Simulation summary

Crystal	Space group	Case	observed	Functional	Remark	Result
FeNiB	Amm2	-	-	MACE-MPA-0 (machine-learned potential)	-	isotropic shear modulus μ (Hill approximation) 110.9 GPa; VRH Young's modulus 285.6 GPa; Poisson's ratio ν$_{H}$ in the Hill approximation 0.288; polycrystalline longitudinal sound velocity 6.941 km s⁻¹; v$_{t}$ (polycrystal) 3.787 km s⁻¹; elastic Debye temperature θ$_{D}$ 605.1 K
ordered PbZr$_{0.5}$Ti$_{0.5}$O$_{3}$	Pmm2, No. 25	under biaxial strain of -1.5% in the (001) plane	-	PBE	-	theoretical E$_{g}$^dir 2.378 eV
ordered W$_{0.75}$Mo$_{0.25}$S$_{2}$	P-6m2, No. 187	-	W0.75Mo0.25S2 (alloy, P63/mmc): optical gap 1.9 eV (1 layer, reflectance contrast at room temperature)	PBE0@PBE	-	theoretical band gap 2.15 eV
TaSbO$_{5}$	Amm2, No. 38	-	-	PBEsol	-	electron effective mass 0.47 m0
niobium monophosphide	P6$_{3}$/mmc, No. 194	initial structure: wurtzite	-	r2SCAN	doubtful: it includes the strain energy of another functional's geometry	total energy with respect to the Pnma structure 281.4 meV/atom
CsY$_{2}$CuS$_{4}$	Cmcm, No. 63	-	-	PET-MAD-S 1.6 (machine-learned potential)	without LO-TO splitting	maximum zone-center phonon frequency (no LO-TO splitting) 327 cm-1
Ag3In3Sn2	Pmm2	at 4 GPa	-	PBEsol	-	density of states N(E) averaged over approximately E$_{F}$ ± 0.2 eV 0.361 states/eV per atom
antiperovskite Gd$_{3}$AlC	-	under biaxial strain of +1% in the (001) plane	-	PBE	-	density of states N(E) averaged over approximately E$_{F}$ ± 0.2 eV 0.468 states/eV per atom; spin polarization P close to the Fermi level -16.58 %; largest local spin magnetic moment μ$_{spin}$ 6.822 μ_B; strain energy per atom 2.161 meV/atom; direction-averaged in-plane stress σ$_{ip}$ (positive for tension) 1.538 GPa
ordered WSnSe$_{0.5}$Te$_{3.5}$	Pm, No. 6	-	-	rev-vdW-DF2	-	E$_{f}$ -0.02 eV per atom
Na2Sb4O11	R-3c	+1% biaxial strain in the (10-10) plane	-	PBEsol	-	theoretical band gap 0.79 eV
HfZr$_{2}$N$_{3}$	P2/m, No. 10	-	-	PBE	-	min. optical phonon freq. at Γ (imag. as negative) 107.0 cm-1
ordered In$_{0.5}$Ga$_{0.5}$As$_{0.5}$Sb$_{0.5}$	Pmm2, No. 25	under biaxial strain of -0.8% in the (100) plane	-	PET-OMat-S (machine-learned potential)	-	strain energy per atom 1.101 meV/atom; direction-averaged in-plane stress σ$_{ip}$ (positive for tension) -0.748 GPa
NbMo$_{2}$CrN$_{4}$	P-6m2, No. 187	-	-	PBE	doubtful: it includes the strain energy of another functional's geometry	E$_{f}$ -0.56 eV per atom
ordered Zr$_{0.125}$Ti$_{0.875}$Si	Pmmm, No. 47	-	-	r2SCAN	-	E$_{f}$ -0.52 eV per atom
AsSbSe$_{2}$Te	R3m, No. 160	-	-	PBE+D3(BJ)	without LO-TO splitting	maximum zone-center phonon frequency (no LO-TO splitting) 208 cm-1
K2CuSbI6	Fm-3m	-	-	MACE-MPA-0 (machine-learned potential)	-	cell volume per atom 40.7 Å^3/atom
perovskite potassium magnesium hydride	-	under biaxial strain of +1.5% in the (001) plane	-	PBE	without LO-TO splitting	maximum zone-center phonon frequency (no LO-TO splitting) 1190 cm-1
SnSi3Ge4	Amm2	+2.4% biaxial strain in the (001) plane	-	PBEsol	-	cell volume per atom 23.5 Å^3/atom
ordered Zr$_{0.5}$Ti$_{0.5}$SbBr	-	two-dimensional (2D) nanosheet, cell parameters taken from ZrTiAs$_{2}$Br$_{2}$	-	PBE	doubtful	density of states N(E) averaged over approximately E$_{F}$ ± 0.2 eV 0.552 states/eV per atom
SnC	P63/mmc	-	-	PBEsol	-	B$_{0}$ 124 GPa
D019 YAl3	P63/mmc	-2.4% biaxial strain in the (0001) plane	-	PBEsol	-	min. optical phonon freq. at Γ (imag. as negative) 135.6 cm-1
MnMoN$_{2}$	P-6m2, No. 187	-	-	HSEsol	-	theoretical band gap 0.00 eV
PdNiSi4	R-3m	-	-	PBEsol	-	density of states N(E) averaged over approximately E$_{F}$ ± 0.2 eV 0.339 states/eV per atom
Mg$_{2}$ZnO$_{3}$	P3m1, No. 156	under biaxial strain of -2.4% in the (0001) plane	-	r2SCAN	-	cell volume per atom 11.5 Å^3/atom